Computed values

| Crystal | Space group | System | Theory | Remark | Computed band-gap energy [eV] | measured |
|---|---|---|---|---|---|---|
| AlSiCN | P3m1, No. 156 | - | DD-r2SCANH | - | 4.7 | - |
| La5Bi3 | P63/mcm, No. 193 | - | HSE | - | 0.0 | - |
| low clinoenstatite magnesium metasilicate | - | - | HSE | - | 6.7 | MgSiO3 (enstatite, Pbca): band gap 8.8 eV (300 K, normal-incidence specular reflectance) |
| BaPbAl4O2(BO3)4 | P-1 | - | HSE | - | 5.8 | - |
| LiInHfZrS6 | C2/c, No. 15 | - | HSE | - | 2.1 | - |
| KTh2O2Te2Cl | P4/nmm, No. 129 | - | HSE | - | 1.2 | - |
| GaC2H6TeBr | P1, No. 1 | - | HSE | - | 2.7 | - |
| Cu3TaTe4 | P-43m | - | r2SCAN+rVV10 | - | 1.3 | - |
| YZnAsO | R-3m, No. 166 | - | HSE | - | 1.5 | YZnAsO (P4/nmm): band gap 1.9 eV (optical) |
| Ag2TiS3 | Cmce | - | r2SCAN+rVV10 | - | 0.4 | - |
| La2UO6 | Fddd, No. 70 | - | HSE | - | 3.1 | - |
| Hf2TiWC4 | P2/m, No. 10 | - | r²SCAN | - | 0.0 | - |
| pyrite-type CdS2 | - | - | G0W0 with spin-orbit coupling | - | 2.4 | - |
| Fe2Cu2Si | Cmcm | - | r²SCAN | - | 0.0 | - |
| Cs24Sn7As2Te22Se | P1, No. 1 | spin-paired calculation | HSEsol | - | 0.7 | - |
| RaSmCdPSe2 | Cmcm, No. 63 | - | DD-r2SCANH | 4f levels left out | 1.7 | - |